Simulation summary

PBEsol gives a nanosheet of HfSe<sub>2</sub> a calculated direct gap E<sub>g</sub>,dir of 1.139 eV.

rev-vdW-DF2 gives Li<sub>2</sub>RhScO<sub>4</sub> (space group P-3m1, trigonal) (pressure: 2.5 GPa) a calculated direct gap E<sub>g</sub>,dir of 1.296 eV.

PBE+D3(BJ) gives ZrPCl (space group P3m1, trigonal) ((0001) biaxial strain, ε = +1.2%) a calculated direct gap E<sub>g</sub>,dir of 1.940 eV.

r²SCAN0 gives ScAl3N4 (space group Pm-3m) (+3% uniaxial strain along [110], other dimensions held) a calculated direct gap E<sub>g</sub>,dir of 4.266 eV.

HSE06 predicts that rock-salt BaS (space group Fm-3m, cubic) (uniaxial [001] strain of +2%) has a calculated direct gap E<sub>g</sub>,dir of 3.317 eV. Measurements on unstrained BaS (NaCl structure, Fm-3m) find a smallest direct gap of 3.94 eV (2 K, at X).

GLLB-SC predicts that MgGeN<sub>2</sub> (space group R-3m, rhombohedral) (uniaxial [0001] strain of +0.8%) has a calculated direct gap E<sub>g</sub>,dir of 4.236 eV. When MgGeN2 (Pna21) is measured, the band gap is 4.28 eV (film, optical transmittance).

HSE06@PBE predicts that MgPbSSe (space group R3m) (-1.6% biaxial strain in the (11-20) plane) has a calculated direct gap E<sub>g</sub>,dir of 1.583 eV.

PBE+D3 gives Al2PAs (space group R3m) (+1% biaxial strain in the (0001) plane, other dimensions held) a calculated direct gap E<sub>g</sub>,dir of 2.120 eV.